| Crystal | Space group | System | Theory | Result | experiment |
|---|---|---|---|---|---|
| Ba2LaTaO6 | R-3 | neutral La-on-Ba antisite, 30-atom cell | r²SCAN | mean radial shift ⟨Δr⟩ of the defect's first neighbours (negative if inward) -0.299 Å; largest displacement of a host atom 0.316 Å | - |
| MnS2O6F2 | P-3 | sheet, 1 layer | mTASK | largest on-site spin moment 4.732 μ_B | - |
| ordered In0.75Ga0.25As | P3m1 | (11-20) face, t_film = 8.4 Å | HSE | computed band-gap energy 1.8 eV | bulk In0.75Ga0.25As (alloy, F-43m): band gap 0.57 eV (13 K, photoluminescence) |
| Cu2Sb2S5 | - | substitutional Ti on the Sb site in a sheet, substituted fraction x = 1/8 | r²SCAN | average of the 3 shortest interatomic distances from the doping site 2.336 Å | - |